Calculated properties

| Compound | Space group | System | experimental value | Functional | Theoretical smallest direct gap [eV] |
|---|---|---|---|---|---|
| rhombohedral gallium aluminum oxide (GaAlO3) | #161 | - | GaAlO3 (alloy, R-3c): band gap = 6.45 eV (film, XPS energy-loss onset) | GLLB-SC | 6.177 |
| orthorhombic strontium zirconium oxide (SrZrO3) | #74 | (001) plane strained biaxially by -0.8% | - | PBE | 3.689 |
| příbramite (CuSbSe2) | - | (001) plane strained biaxially by -1.5% | - | PBEsol | 0.582 |
| La2ScInO6 | P21/c | +3.38% shear strain between [010] and [001] | - | PBE0 | 5.753 |
| monoclinic O4SiTi | #3 | uniaxially strained by -0.8% along [010] | - | r2SCAN | 4.521 |
| Hf3S5Se | P3m1 | - | Hf3S5Se (alloy, P-3m1): band gap = 1.73 eV (300 K, optical absorption edge) | GW (G₀W₀@PBE) | 2.267 |
| monoclinic ordered Hf0.5Ti0.5O2 | #7 | - | - | rev-vdW-DF2 | 3.381 |
| MoO3-II | #11 | - | MoO3 (orthorhombic alpha-MoO3, Pnma): smallest direct gap = 3.2 eV (nanostructure, diffuse reflectance spectroscopy) | rVV10 | 2.708 |
| zinc-blende BeO | - | (111) plane strained biaxially by +1.6% | unstrained BeO (P63mc): band gap = 10.6 eV | GW (G₀W₀@PBE) | 9.685 |
| monoclinic yttrium indium nitride (YIn4N5) | #12 | - | - | r²SCANh | 1.553 |
| tetragonal indium gallium aluminum phosphide (In2GaAlP4) | #115 | - | - | r2SCAN | 1.752 |
| Ca2ZrTiO6 | Fm-3m | - | - | GW (G₀W₀@PBE) | 4.009 |